| Crystal | Symmetry | Theory | Remark | Volume per atom [Å^3/atom] | lab value |
|---|---|---|---|---|---|
| Ga4Pd2RhBa | R-3m | DFT (PBEsol) | - | 19 | - |
| CeSeF | P4/nmm | TM | - | 19 | - |
| BaSrSn2Zn2Sb4 | Cm | DFT-LDA | - | 28 | - |
| CdTa4C2As | Amm2 | DFT (PBEsol) | doubtful: it relaxed to a cell whose proportions differ from the given one's by over 8% | 15 | - |
| Ti5S4 | I4/m | PET-OMat-S (machine-learned potential) | - | 17 | - |
| α-PtTi | - | DFT (PBEsol) | - | 15 | PtTi (Pm-3m): volume 16.26 Å³/atom (diffraction) |
| CrInScF6 | C2 | DFT (r2SCAN) | - | 18 | - |
| NiIr2 | Pnma | DFT (r2SCAN) | - | 13 | - |
| ScRhAu2 | I-4m2 | DFT (PBEsol) | - | 16 | - |
| BiInZr3Hf | Amm2 | SevenNet-0 (machine-learned potential) | - | 23 | - |
| SnSrBa2O | P4/mmm | hybrid DFT (HSE06) | - | 31 | - |
| ZnPt5Mn2 | Pbam | DFT (PBEsol) | - | 14 | - |
| GaIrSc | Pnma | DFT (r2SCAN) | - | 17 | - |
| IrFe3 | R-3m | DFT (PBEsol) | - | 12 | - |
| Zn3BeTe3S | R3m | hybrid DFT (HSE06) | - | 25 | - |
| Mg2In7 | P-31m | DFT (r2SCAN) | - | 25 | - |
| Hf4TiZn5 | P4/mmm | DFT (r2SCAN) | - | 17 | - |
| Al5Cu2Ni2Ru | Amm2 | HSE12s | - | 13 | - |
| Ga2Cs2AsPO | Cm | SevenNet-l3i5 (machine-learned potential) | - | 27 | - |
| HfZrCo2Zn2 | Pm | DFT (r2SCAN) | - | 15 | - |
| SrLiSb | P4/nmm | hybrid DFT (HSE06) | - | 28 | SrLiSb (Pnma): volume 27.29 Å³/atom (diffraction) |
| IrFeV6 | Pm-3 | r2SCAN+rVV10 | - | 13 | - |
| Zr3Se2 | I4/mmm | DFT (PBEsol) | - | 21 | - |
| ordered Hf2.5Ti1.5Ru | P1 | DFT (r2SCAN) | - | 19 | - |
| La4Ba | I4/mmm | PET-OMat-S (machine-learned potential) | - | 41 | - |
| titanium ditelluride (TiTe2) | P6_3mc | r2SCAN+D3(BJ) | - | 28 | TiTe2 (P-3m1): volume 26.76 Å³/atom (diffraction) |
| BiLa3Se2 | P-3m1 | DFT (PBEsol) | - | 30 | - |
| ordered NbSe0.25S1.75 | P3m1 | HSE06+D3(BJ) | - | 18 | - |
| ordered Ta0.5Nb0.5Pt2Al5 | Cmmm | DFT (r2SCAN) | - | 15 | - |
| ilmenite-type zinc metastannate | R-3 | DFT (PBEsol) | - | 11 | - |
| La2AlGa | Cmcm | DFT (r2SCAN) | - | 26 | - |
| BiSb3Te6 | Pm | r2SCAN+D3(BJ) | - | 34 | - |